crystal & space group & case & experiment & theory & remark & net spin moment [μB/atom] \\
\hline
antifluorite K2ReBr6 & - & (001) in-plane biaxial strain of -1.2% & - & r2SCAN meta-GGA & not the ground state & 0.3 \\
MnPdCo2 & P4mm & - & - & DFT-LDA & - & 1.7 \\
Y2NiTiO6 & P4/mmm & - & - & DFT (PBEsol) & not the ground state & 0.1 \\
Fe3AlB & Pm-3m & - & - & DFT (PBE) & - & 0.8 \\
NiP2GeSe6 & C2 & - & - & r²SCAN+rVV10 & - & 0.2 \\
α-Co & P6_3/mmc & - & saturation moment per atom 1.8 μB (saturation magnetization) & DFT-LDA & - & 1.4 \\
TiCd2 & P63/mmc & on the lattice of TiZn2 & - & LAK & - & 0.4 \\
half-Heusler MnPdSb & - & antiferromagnetic order between adjacent (111) planes & MnPdSb (C1b, F-43m): saturation moment per atom 1.32 μB & AM05 & - & 0.0 \\
Fe2CoMn & R-3m & - & - & DFT (PBEsol) & doubtful & 0.8 \\
EuTiO3 & Pm-3m & (001) in-plane biaxial strain of +1% & unstrained EuTiO3 (perovskite, slightly tetragonal at low temperature, I4/mcm): saturation moment per atom 1.346 μB (powder, SQUID magnetometry) & DFT (PBEsol) & - & 1.4 \\
Fe7Pt8Pd & Cmmm & - & - & DFT (PBE) & - & 1.5 \\
Ba3Sr2V4O15 & P-3m1 & - & - & PBE+U & - & 0.0 \\